## rhombohedral Sb2Se3, nanosheet, thickness of 2 layers
r²SCAN+rVV10 results
ionization potential (IP): 5.3 eV
lab value: Sb2Se3 (orthorhombic, Pbnm setting, Pnma): ionisation energy = 5.13 eV ((100) face, XPS valence band edge and secondary electron cut-off)

## orthorhombic Ga2AlAs2Sb (100) in Imm2, slab thickness = 8.4 Å
HSE06@PBE results
ionization potential (IP): 5.1 eV